Simulation summary

compound & space group & case & expt. & theory & remark & result \\
\hline
K$_4$ZnAs$_2$ & R$\bar{3}$m, No. 166 & - & - & DFT (r2SCAN) & - & theoretical smallest direct gap 1.267 eV \\
AgSbTe2 & P4/mmm & - & volume = 27.91 Å³/atom (293 K, diffraction) & DFT (PBEsol) & - & volume 27 Å³ per atom \\
CsAgF3 & I4/mcm & K substituting for Cs, 1 in 6 & - & DFT (r2SCAN) & - & lattice constant a 6.305 Å; lattice constant c 8.689 Å; mean distance from the doped site to its 12 nearest neighbours 3.058 Å; change in volume per atom -1.673 % \\
Pb$_2$ZrTiO$_6$ & P4mm, No. 99 & Bi$_\text{Ti}$ defect, 1 in 4 & - & DFT (PBEsol) & - & net spin moment of the cell 1 μB; largest spin moment on one atom 0.278 μB \\
In2Al3As5 & Imm2 & - & - & DFT-LDA & doubtful: it includes the strain energy of another functional's geometry & energy of formation -0.4 eV per atom \\
tetragonal YOCl & - & Zr$_\text{Y}$ defect, 1 in 8 & - & DFT (PBEsol) & - & net spin moment of the cell 1 μB; largest spin moment on one atom 0.959 μB \\
NbSnS$_2$Se$_2$ & Cm, No. 8 & nanosheet, 1 layer & - & PBE+D3(BJ) & - & cleavage energy 0.4 J/m² \\
SnGeSSe & P21/m & - & - & rev-vdW-DF2 & - & mean spacing of the layers 11.31 Å \\
(001)-oriented rock-salt BaO surface & Fm$\bar{3}$m, No. 225 & 14.0 Å film & bulk BaO (NaCl type, Fm-3m): smallest direct gap = 3.98 eV (single crystal, 2 K, direct gap at X point) & DFT (PBEsol) & - & theoretical smallest direct gap 2.050 eV \\
ScZnAlO4 & R3m & (11-20) surface, 8.0 Å film & - & DFT (PBE) & - & ionization potential 5.8 eV \\
(010)-oriented LuZr surface & Cm, No. 8 & 6.6 Å film & - & DFT (PBEsol) & - & work function 3.1 eV \\
InGa2As2Sb & P3m1 & neutral Ga-on-In antisite, 24-atom cell, from the pure elements & - & DFT-LDA & - & defect formation energy -0.2 eV \\
θ-Al$_2$Cu & - & - & formation enthalpy = -40.2 kJ/mol (θ) & r2SCAN+D3(BJ) & doubtful: it includes the strain energy of another functional's geometry & energy of formation -0.1 eV per atom \\
ordered Zr$_{0.5}$Ti$_{0.5}$S$_2$ & P$\bar{3}$m1, No. 164 & neutral Vac$_\text{Zr}$ defect, 24-atom cell, from the pure elements & - & DFT-LDA & doubtful: it includes the strain energy of another functional's geometry & defect formation energy 9.0 eV \\
(010)-oriented BaSnS$_2$ surface & P2$_1$/c, No. 14 & 12.0 Å film & bulk BaSnS2 (monoclinic, P21/c): band gap = 2.4 eV & DFT (PBE) & - & theoretical band gap 1.8 eV \\
(11$\bar{2}$0)-oriented BiP surface & R3m, No. 160 & 8.1 Å film & - & DFT (PBEsol) & - & mean distance to the nearest neighbour 2.685 Å; distance between the film's outermost nuclei 6.304 Å; shortest distance between two atoms 2.683 Å \\
HfGe2Si3N8 & Cm & - & - & DFT (PBEsol) & - & mean electron mass 0.31 electron masses \\
Cs$_3$CdPb$_2$F$_9$ & P$\bar{3}$m1, No. 164 & - & - & PET-MAD-S 1.6+D3(BJ) (machine-learned potential) & - & highest zone-centre vibration of the computed cell 442.2 cm⁻¹; energy of mixing from CsPbF3 and CsCdF3 in the Pm-3m structure -2.826 meV/atom \\
Na$_4$Ni$_2$AlGaF$_{14}$ & C2/m, No. 12 & - & - & DFT (r2SCAN) & not the ground state & energy of formation -3.0 eV per atom \\
ordered In$_{0.5}$Ga$_{0.5}$S & P6$_3$mc, No. 186 & nanosheet, 2 layers & - & DFT (r2SCAN) & doubtful & ionization potential 5.9 eV \\
MnS & I$\bar{4}$m2, No. 119 & neutral Vac$_\text{S}$ defect, under +2% of biaxial strain in the (001) plane, 32-atom cell & - & DFT (PBE) & - & mean outward shift of the defect site's first shell of neighbours -0.388 Å; largest shift of a host atom 0.391 Å \\
ordered In$_{0.25}$Al$_{0.75}$N & Cm, No. 8 & neutral Vac$_\text{Al}$ defect (site 1 of 3), 32-atom cell, from the pure elements & - & PET-OMat-S (machine-learned potential) & - & defect formation energy 8.4 eV \\
(10$\bar{1}$0)-oriented TiSi surface & P6$_3$/mmc, No. 194 & 5.9 Å film & - & DFT (PBEsol) & - & mean distance to the nearest neighbour 2.486 Å; distance between the film's outermost nuclei 4.391 Å; shortest distance between two atoms 2.479 Å \\
SnSi$_2$CGe$_2$ & P1, No. 1 & N$_\text{C}$ defect (3-fold site), 1 in 6 & - & DFT (r2SCAN) & - & density of states within about 0.4 eV of the Fermi level 0.118 states/eV per atom \\
(010)-oriented ordered GaP$_{0.25}$As$_{0.75}$ surface & Cm, No. 8 & 6.0 Å film & - & DFT (PBEsol) & - & ionization potential 5.1 eV \\
ilmenite-type MgGeO$_3$ & R$\bar{3}$, No. 148 & - & volume = 9.67 Å³/atom (diffraction) & DFT (r2SCAN) & - & volume 10 Å³ per atom \\
β-Sn$_3$N$_4$ & - & - & Sn3N4 (γ, spinel, Fd-3m): band gap = 1.55 eV & HSE06@PBE & - & theoretical band gap 1.3 eV \\
NbMoS$_4$ & Cm, No. 8 & nanosheet, 2 layers & - & revPBE & - & work function 6.0 eV \\
(100)-oriented YTaO$_4$ surface & I$\bar{4}$m2, No. 119 & 6.0 Å film & - & DFT (PBEsol) & doubtful: it includes the strain energy of another functional's geometry & surface energy 0.9 J/m² \\
Ba$_2$NbTiO$_6$ & P4/mmm, No. 123 & neutral Vac$_\text{O}$ defect (next to 1 Nb and 1 Ti), 30-atom cell & - & optB88-vdW & - & density of states within about 0.4 eV of the Fermi level 0.308 states/eV per atom \\
beta-Si$_3$N$_4$ & - & neutral N$_\text{i}$ defect, 28-atom cell & undoped Si3N4 (amorphous): band gap = 5.0 eV (298 K) & HSE06@PBE & doubtful & theoretical widest gap near the Fermi level 2.226 eV \\
(110)-oriented Ag$_3$Br$_2$I surface & I4/mmm, No. 139 & 5.8 Å film & - & DFT (PBEsol) & - & mean distance to the nearest neighbour 2.768 Å; distance between the film's outermost nuclei 3.534 Å; shortest distance between two atoms 2.728 Å \\